DFT results

DFT (r2SCAN) predicts that HfRuCoAl in F-43m, no. 216 has a volume of 14 Å³/atom. PET-OMat-S (machine-learned potential) predicts that PtNi5 in P-6m2, no. 187 (biaxially strained by +1.5% in the (0001) plane) has a volume of 12 Å³/atom. HISS gives AlB4P5 in R3m, no. 160 a volume of 13 Å³/atom. vdW-DF2 predicts that SrRhGe3 in I4mm (at 10 GPa) has a volume of 20 Å³/atom. DFT (LDA) gives Ga2AlBP4 in R3m, no. 160 a volume of 18 Å³/atom. DFT (LDA) predicts that ZnY2 in P4/mmm, no. 123 has a volume of 24 Å³/atom. DFT (r2SCAN) gives Sc4PAsBi2 in P2/m, no. 10 a volume of 23 Å³/atom. PET-MAD-S 1.6 (machine-learned potential) predicts that YZrCu2Al2 in P-6m2 has a volume of 18 Å³/atom. DFT-PBEsol predicts that L12 TiCo3 in Pm-3m, no. 221 (biaxially strained by -2.4% in the (110) plane) (remark: doubtful: the cells may be in different spin or electronic states, so their differences needn't come from the stated change) has a volume of 11 Å³/atom. When unstrained TiCo3 (Pm-3m) is measured, the volume is 11.80 Å³/atom (diffraction). hybrid DFT (HSE06) predicts that ScRh2In in Fm-3m, no. 225 has a volume of 16 Å³/atom. AM05 predicts that BaLaCu4 in P6/mmm, no. 191 has a volume of 22 Å³/atom. hybrid DFT (HSE06) gives Pd4InGaAl4 in C2/m (at 9 GPa) a volume of 16 Å³/atom. rVV10 gives MoTiSe2Te2 in P2/m, no. 10 a volume of 25 Å³/atom. SevenNet-0 (machine-learned potential) predicts that RbGaTe2 in I4/mcm, no. 140 has a volume of 36 Å³/atom. SCAN gives VMoPtNi in Pmmm a volume of 13 Å³/atom. hybrid DFT (HSE06) predicts that MnHgSe2 in R-3m has a volume of 26 Å³/atom. DFT-PBEsol predicts that Ti3N4 in C2/m, no. 12 has a volume of 10 Å³/atom. SevenNet-0 (machine-learned potential) gives CaPdCuGe2 in I-4m2, no. 119 a volume of 18 Å³/atom. PET-MAD-S 1.6 (machine-learned potential) predicts that SrZn2F6 in P-31m, no. 162 (uniaxial strain ε = -2% along [1-100]) has a volume of 14 Å³/atom. hybrid DFT (HSE06) predicts that Nb in Pm-3n has a volume of 18 Å³/atom. In the lab, Nb (Im-3m) shows a volume of 18.07 Å³/atom (diffraction). DFT (r2SCAN) predicts that Zn2TeSe in Cm, no. 8 has a volume of 30 Å³/atom. hybrid DFT (HSE06) predicts that TaVGe2Si2 in C2/m has a volume of 14 Å³/atom. r2SCAN+rVV10 gives Ni3Sn in P63/mmc a volume of 12 Å³/atom. Measurements on Ni3Sn (P63/mmc) find a volume of 12.89 Å³/atom (diffraction). DFT-PBEsol gives Sr4GeS5 in I4, no. 79 (at a pressure of 4 GPa) a volume of 24 Å³/atom.